MS-PBEl predicts that Cd2MgSTe2 [P3m1] has a volume of 31.3 Å³/atom.

GGA-PBEsol gives BiCu3S4 [I-42m] a volume of 19.7 Å³/atom.

GGA-PBEsol gives Nb2P3 [P-6m2] a volume of 16.4 Å³/atom.

vdW-DF2 gives NiIr [Pm-3m] a volume of 13.8 Å³/atom.

r2SCAN meta-GGA predicts that CoKO2 [P4/nmm] (remark: not the ground state) has a volume of 14.3 Å³/atom. In experiments on CoKO2 (P4/nmm), the volume is 14.36 Å³/atom (diffraction).

r2SCAN meta-GGA predicts that Ba3Lu2O7 [I4/mmm] (+1% biaxial strain in the (110) plane) has a volume of 16.9 Å³/atom.

r2SCAN meta-GGA gives MoAs2 [C2/m] (+4.5% [001] uniaxial strain) a volume of 17.3 Å³/atom. Experimentally, unstrained MoAs2 (C2) has a volume of 16.77 Å³/atom (diffraction).

vdW-DF3-opt2 gives SnCuAg2S4 [I-4] a volume of 22.1 Å³/atom.

r2SCAN meta-GGA gives 2H-Au a volume of 17.6 Å³/atom. Measurements on Au (P63/mmc) find a volume of 17.77 Å³/atom (diffraction).

r²SCAN+rVV10 predicts that InNi2Mg [P63/mmc] has a volume of 14.8 Å³/atom.

r²SCAN+rVV10 gives SnCuLa3Se7 [P63] (-1.5% [11-20] uniaxial strain) a volume of 26.1 Å³/atom.

r²SCAN+rVV10 predicts that ordered Hf0.5Ti0.5GeO4 [Pmmm] has a volume of 10.4 Å³/atom.

MS0 gives wurtzite Si0.5Ge0.5 [P63mc] (at 4 gigapascals) a volume of 20.2 Å³/atom.

PET-OMat-S+D3(BJ) (machine-learned potential) gives MgZnGeS4 [I-4] (+1.2% uniaxial strain along [110]) a volume of 21.2 Å³/atom.

r2SCAN meta-GGA predicts that WCr3V8 [C2/m] has a volume of 13.0 Å³/atom.

optB86b-vdW gives SeOF2 [P21/m] a volume of 15.7 Å³/atom. Experiment gives SeOF2 (Pca21) a volume of 16.44 Å³/atom (diffraction).

HISS gives GaPt2Sr2 [C2/m] a volume of 23.9 Å³/atom.

PET-OMAD-S+D3(BJ) (machine-learned potential) predicts that Ti2PbSnO6 [I4mm] (remark: doubtful: it relaxed to a cell whose proportions differ from the given one's by over 8%) has a volume of 12.2 Å³/atom.

PET-OMat-S+D3(BJ) (machine-learned potential) gives HfSnS4 [Cm] a volume of 22.2 Å³/atom.

GGA-PBEsol gives PtYP2 [I-4m2] a volume of 18.1 Å³/atom.

rev-vdW-DF2 gives ordered Ga0.5Al0.5Se0.5S0.5 [P3m1] (-3% biaxial strain parallel to (0001)) a volume of 22.5 Å³/atom.

r²SCAN+D3(BJ)-ATM predicts that InSiTe2S [C2] (at 2 GPa) has a volume of 26.7 Å³/atom.

BLYP predicts that W2RuN [P-6m2] has a volume of 13.3 Å³/atom.

r2SCAN meta-GGA predicts that GaCu2BTe3Se [P1] has a volume of 23.1 Å³/atom.